Calculated properties

GGA-PBEsol run on SnPbGe2 (Pmc2_1, No. 26), +1.6% equibiaxial strain in (001), other strain components zero (remark: without LO-TO splitting) finished: highest optical phonon frequency at Γ = 210 1/cm
r²SCAN run on InAl2N3 (Imm2, No. 44), (001)-plane biaxial strain: +1.2% (remark: without LO-TO splitting) finished: highest optical phonon frequency at Γ = 721 1/cm
r²SCAN run on Sr3NF3 (P2_1/m, No. 11), using the Ba3NF3 cell parameters (remark: without LO-TO splitting) finished: highest optical phonon frequency at Γ = 394 1/cm
GGA-PBEsol run on MgLu2SiO6 (R-3) (remark: without LO-TO splitting) finished: highest optical phonon frequency at Γ = 758 1/cm
GGA-PBEsol run on HgZn4SeTe4 (Cm, No. 8) (remark: without LO-TO splitting) finished: highest optical phonon frequency at Γ = 208 1/cm
r²SCAN run on Ag2Cu2TiTe4 (I-42m), -1.5% biaxial strain in the (001) plane (remark: without LO-TO splitting) finished: highest optical phonon frequency at Γ = 277 1/cm
optPBE-vdW run on KSe (P63/mmc) (remark: without LO-TO splitting) finished: highest optical phonon frequency at Γ = 235 1/cm
MACE-MPA-0 (machine-learned potential) run on Co3CuAl2 (P4mm), +3% biaxial strain in the (001) plane (remark: without LO-TO splitting) finished: highest optical phonon frequency at Γ = 293 1/cm
rVV10 run on CFC-12 (Fdd2, No. 43), external pressure of 3 GPa (remark: without LO-TO splitting) finished: highest optical phonon frequency at Γ = 1027 1/cm
SevenNet-0+D3(BJ) (machine-learned potential) run on ZrAs2O6F2 (P-3m1) (remark: without LO-TO splitting) finished: highest optical phonon frequency at Γ = 971 1/cm
GGA-PBEsol run on MoSnO4 (P213), -1.5% biaxial strain in the (001) plane (remark: without LO-TO splitting) finished: highest optical phonon frequency at Γ = 915 1/cm [lab value: MoSnO4 (P213): highest zone-centre phonon 911 cm⁻¹ (nanostructure, Raman)]
r²SCAN run on Cu5In (C2/m, No. 12) (remark: without LO-TO splitting) finished: highest optical phonon frequency at Γ = 233 1/cm